Simulation summary

Formula	Symmetry	Theory	Remark	Result	measured
MoPt4	R-3m, #166	EAM (force field)	-	shear modulus (Hill average) 47.99 GPa; Young's modulus (Hill average) 135.0 GPa; elastic constant C11 326.5 GPa; elastic constant C12 209.2 GPa; elastic constant C13 191.7 GPa; elastic constant C33 334.3 GPa	-
C4H9NO4S	Pc	r²SCAN+D3(BJ)	-	volume 9.3 Å³/atom	volume 9.66 Å³/atom (133 K, diffraction)
Mn4CdGaC2	P-6m2, #187	PBEsol	-	volume 11.4 Å³/atom	-
Sn4S2SeTe	R3m	HSE06	doubtful: it includes the strain energy of another functional's geometry	formation energy -0.32 eV/atom	-